DFT-r2SCAN predicts that TiNbRu2 in Fm-3m (at 5 GPa) has a lowest Γ-point phonon frequency excluding acoustic modes (imaginary reported as negative) of 190.5 cm⁻¹.
DFT (LDA) gives SnSi5 in I-4m2 a B_0 of 85 GPa.
DFT-PBEsol gives cristobalite-type BAsO4 a calculated electronic band gap of 4.38 eV.
DFT-r2SCAN gives K2TaSbO6 in P4/mmm (+2% uniaxial strain along [110]) a conduction-band effective mass of 0.25 m0.
MS2 gives wurtzite CdTe in P63mc (remark: doubtful: it includes the strain energy of another functional's geometry) an E_f of -0.39 eV/atom. Experiment gives CdTe (F-43m) a formation enthalpy of -92.47 kJ/mol, or -0.4792 eV/atom.
DFT (LDA) predicts that Cs4F2ICl in P4/mnc (remark: doubtful: it includes the strain energy of another functional's geometry) has an E_f of -2.32 eV/atom.
DFT-PBE gives Ag6GaSb in P-6m2 a density of states within about 0.2 eV of the Fermi energy of 0.274 states/eV per atom.
DFT-PBEsol predicts that K5CuSe3 in P-62m (+1.5% biaxial strain in the (0001) plane, other dimensions held) has a calculated electronic band gap of 0.58 eV.
SCAN predicts that LaSnAlTiO6 in F-43m (+2% uniaxial strain along [111], other dimensions held) has a strain energy per atom of -19.70 meV per atom and a uniaxial stress σ (positive in tension) of 1.680 GPa.
RPBE gives CsCl-type MgY (started as Pmma) a V/N of 28.5 Å3/atom. Experiment gives it a volume of 27.20 Å³/atom (diffraction).
DFT-PBEsol predicts that Ag2Cu3PdSn2 in Pm has a density of states within about 0.2 eV of the Fermi energy of 0.294 states/eV per atom.
DFT-PBEsol predicts that Mg2Ni in I4/mcm (at 20 GPa) has a V/N of 13.8 Å3/atom. Experiment gives Mg2Ni (P6222) at ambient pressure a volume of 17.25 Å³/atom (diffraction).